Crystal  Symmetry  System  Method  Result  lab value
intermetallic TaPb2  Fddd, #70  +1% [010] uniaxial strain  DFT (PBEsol)  electronic density of states near the Fermi level (within about 0.4 eV) 0.541 states/eV per atom; elastic strain energy 1.036 meV/atom; axial stress under uniaxial loading (tensile positive) 1.271 GPa  -
intermetallic Mn3Sn2  Pnma, #62  shear strain of +5.4% between the [100] and [010] directions  DFT (LDA)  electronic density of states near the Fermi level (within about 0.4 eV) 1.106 states/eV per atom; spin polarization near the Fermi level 4.81 %; largest on-site spin moment 2.255 μ_B  unstrained Mn3Sn2 (Pnma): ordered moment 2.3 μB (powder, for Mn, neutron diffraction at low temperature)